Calculated properties

Task: estimate the DFT-PBEsol result for zinc-blende niobium mononitride.
Answer: bulk modulus B0 245 GPa
Measurements on NbN (hexagonal epsilon-NbN, P63/mmc) find a bulk modulus of 373.3 GPa (ceramic, 300 K, ultrasonic interferometry).